Calculated properties

With HSE06 with spin-orbit coupling, we obtain for In1 K1 O6 Te2 (space group Pnma, no. 62) (r2SCAN-optimized structure) a calculated band-gap energy of 4.10 eV.
Calculations on AuIn2 (space group Fm-3m) with r2SCAN+D4 yield a longitudinal sound speed cl of 3.19 km/s, a transverse acoustic velocity of 1.50 km/s and a θ_Debye of 176 K. Experimentally, it has a Debye temperature of 187 K.
With PBE0, we obtain for B2 C1 Lu1 Ni2 (space group I4/mmm, no. 139) a lattice parameter a of 3.471 Å and a length of lattice vector c of 10.333 Å. In experiments on it, a = 3.464, c = 10.631 Å (diffraction).
With r2SCAN, corrected for spin-orbit coupling, we obtain for 2H-SnS2 (space group P-3m1) an enthalpy of formation of -0.49 eV atom⁻¹. In the lab, it shows a formation enthalpy of -153.55 kJ/mol (298 K).